Computed values

PBE run on 4H-SiC, under biaxial strain of +0.5% in the (0001) plane (remark: without LO-TO splitting) finished: maximum zone-center phonon frequency (no LO-TO splitting) = 889 cm-1 [experimental value: unstrained SiC (3-layer polytype, F-43m): highest zone-centre phonon = 795 cm⁻¹ (Raman)]